Calculated properties

HSE06 gives Rb2TeS4 in C2/m a calculated band gap of 2.36 eV.
r²SCAN+U predicts that CuMnCl3 in R-3 has a calculated band gap of 3.42 eV.
HSE06 predicts that Sr3GeBr2 in C2/m has a calculated band gap of 0.63 eV.
r²SCAN gives Ta4Ni2C in Fd-3m a calculated band gap of 0.00 eV.
HSE06 predicts that Mg2InSbN4 in Pmn21 has a calculated band gap of 2.24 eV.
HSE06 gives α-Cu2V2O7 a calculated band gap of 3.57 eV. In the lab, it shows a band gap of 2.13 eV (powder, diffuse reflectance).
HSE06 predicts that ErCrF6 in Fm-3m (remark: 4f levels left out) has a calculated band gap of 5.80 eV.
r²SCAN predicts that CoCO3 in R-3c has a calculated band gap of 1.57 eV.
HSE06 predicts that Li2SiO3 in Cmc21 has a calculated band gap of 7.23 eV.
r²SCAN predicts that Fe8Ga in I4/mmm has a calculated band gap of 0.00 eV.
r²SCAN+rVV10 predicts that K2Sr3I8 in C2/m has a calculated band gap of 4.57 eV.
HSE06 gives YAlCO in P63mc a calculated band gap of 2.20 eV.